| formula | symmetry | case | functional | remark | result | expt. |
|---|---|---|---|---|---|---|
| Hf2S3Se | P3m1 | - | PBE+D3(BJ) | - | directional harmonic mean hole mass ⟨1/m_h*⟩⁻¹ 0.305 m₀ | - |
| silicon carbide | P6₃/mmc, hexagonal | - | DFT (PBEsol) | doubtful: it includes the strain energy of another functional's geometry | energy relative to the Cm phase -10.36 meV/atom | - |
| ordered Na₀.₅Li₀.₅NbO₃ | R3, rhombohedral | -2.4% biaxial strain in the (0001) plane | DFT (PBEsol) | - | strain along the (0001) plane normal 1.624 % | - |
| BaMg₂Bi₂ | P-3m1, trigonal | - | DFT-LDA | - | atomic volume 32.6 Å³/atom | volume 33.63 Å³/atom (diffraction) |